Calculated properties

rhombohedral In2LaCsBr6 [R3] by DFT (PBEsol) => calculated largest energy gap near the Fermi level 2.470 eV, calculated energy of the lowest unoccupied state relative to the highest occupied state 2.470 eV
tetragonal AgCaSr(100) surface [I4mm], t_film = 7.6 Å by r2SCAN meta-GGA => surface energy γ 0.61 J m⁻²
rhombohedral NbS2 [R3m] by HSE06+D3(BJ) (remark: doubtful: it includes the strain energy of another functional's geometry) => formation energy from the elements -1.22 eV per atom [experiment: NbS2 (phase not stated): formation enthalpy -356 kJ/mol (298.15 K)]
monoclinic PtHf2Se4Te2 [Cm] by SCAN (remark: doubtful: it includes the strain energy of another functional's geometry) => formation energy from the elements -0.94 eV per atom
monoclinic SnPb3S4 [P21/m] by PET-MAD-S 1.6 (machine-learned potential) => volume per atom 26.8 Å3/atom
hexagonal MgCsI3 [P63/mmc] by HSE06 hybrid DFT => calculated smallest direct gap 4.280 eV [experiment: band gap 4.8 eV (CsNiCl3 type, approximate value)]
4H-SnS2 [P63mc], Pb-on-Sn substitution, 1 out of 8 by HSE06 hybrid DFT (remark: doubtful: it includes the strain energy of another functional's geometry) => energy of substitution 1.48 eV
Pt7Ni2, (11-20) film, about 7 Å thick ({211} on the underlying cubic axes) by SCAN+rVV10 => density of electronic states g(E) within roughly 0.2 eV on either side of the Fermi level 0.919 states/eV per atom, DOS spin polarization near EF -19.07 %, max. atomic spin moment ms 1.319 μB
NaTl2AlF6 [Fm-3m], (110) surface, 5.9 Å film by r2SCAN meta-GGA => calculated smallest direct gap 4.742 eV
scheelite SrWO4 [I41/a], Te substituting for W, 1 in 10 by HSE06 hybrid DFT => unit-cell parameter a 5.450 Å, unit cell dimension c 11.99 Å, average distance from the impurity site to the 4 nearest atoms 1.814 Å, relative variation of the volume per atom 0.056 %
EuMoO4 [C2/c], P substituting for O, 1 in 16 by DFT (PBEsol) => total spin moment per cell 27 μB, max. atomic spin moment ms 6.516 μB
hexagonal AlCo3Sc2(10-10) surface [P63/mmc], t_film = 13.0 Å by HSE06 hybrid DFT => net magnetic moment μ 0.66 μ_B/atom
tetragonal CoScBN(100) surface [P4/nmm], t_film = 9.9 Å by vdW-DF3-opt2 (remark: doubtful: it includes the strain energy of another functional's geometry) => surface energy γ 2.69 J m⁻²
tetragonal HfO2 [P42/nmc], W-on-Hf substitution, 12.5% W doping by r2SCAN meta-GGA (remark: doubtful) => calculated largest energy gap near the Fermi level 2.585 eV [experiment: undoped HfO2 (monoclinic, P21/c): band gap 5.7 eV]
NaSr3Be3B3O9F4 [R3m], neutral B vacancy, 46-atom cell, from the pure elements by SevenNet-l3i5 (machine-learned potential) => energy of formation 9.53 eV
orthorhombic SnMnCuSe4 [Imma], neutral Mn vacancy, 28 atoms/cell by HSE06 hybrid DFT => total spin moment per cell 8.998 μB, max. atomic spin moment ms 4.309 μB
hexagonal NbSe2 [P63/mmc] by rVV10 => density of electronic states g(E) within roughly 0.4 eV on either side of the Fermi level 0.643 states/eV per atom
Rb2TeSeS4 [P1] by optB88-vdW => volume per atom 31.4 Å3/atom
trigonal CoMgK2H6 [P-3m1] by r2SCAN meta-GGA => calculated band-gap energy 0.00 eV
orthorhombic InIr4Ca2Ge3 [C222], Ni-on-Ir substitution (site 1 of 3), 1 out of 12 by HSE06 hybrid DFT => density of electronic states g(E) within roughly 0.4 eV on either side of the Fermi level 0.351 states/eV per atom
monoclinic Bi3AsS3(010) surface [P21/m], t_film = 6.2 Å by DFT (PBEsol) => vacuum work function 4.63 eV
monoclinic Ag3PtPd4 [Pm] by PET-OMAD-S (machine-learned potential) => transverse acoustic velocity vT in polycrystalline form 2.029 km s⁻¹, θD^el 273.8 K
MgPd6Ag5 [C2/m], neutral Ag vacancy (site 1 of 3), 36-atom cell, from the pure elements by HSE06 hybrid DFT (remark: doubtful: it includes the strain energy of another functional's geometry) => energy of formation 1.46 eV
monoclinic Pt3IrGe4 [Pm], neutral Pt vacancy (site 2 of 3), 32 atoms/cell by HSE06 hybrid DFT => density of electronic states g(E) within roughly 0.4 eV on either side of the Fermi level 0.208 states/eV per atom
Mg2Au9 [P-1] by r2SCAN+SOC => density of electronic states g(E) within roughly 0.4 eV on either side of the Fermi level 0.271 states/eV per atom
orthorhombic Ru2Cr(100) surface [Pnma], t_film = 5.1 Å by r2SCAN meta-GGA => surface energy γ 3.03 J m⁻²
orthorhombic GaRuSr4O8 [Cmmm], neutral O vacancy (next to 1 Ga), 28 atoms/cell by DFT (PBEsol) (remark: not the ground state) => displacement d_max of the most displaced host atom 0.309 Å
triclinic Nb5HfC4 [P-1], neutral Nb self-interstitial, 30-atom host supercell, chemical potentials taken from the elemental phases by r2SCAN meta-GGA => energy of formation 5.19 eV
monoclinic SnI2O6F2 [P21], sheet, 1L by HISS => calculated smallest direct gap 5.907 eV [experiment: bulk SnI2O6F2 (P21): band gap 4.08 eV]
orthorhombic AlIn4AsSb4 [Imm2], Ge-on-Sb substitution (site 2 of 4), 1 out of 12 by PET-OMAD-S+D3(BJ) (machine-learned potential) => energy of substitution 0.60 eV
trigonal WNbHfC3 [P3m1] by vdW-DF2 => density of electronic states g(E) within roughly 0.2 eV on either side of the Fermi level 0.353 states/eV per atom
orthorhombic Mo2VNbB4 [Amm2], Al-on-B substitution (site 1 of 3), 1 out of 12 by DFT (PBEsol) => energy of substitution 3.09 eV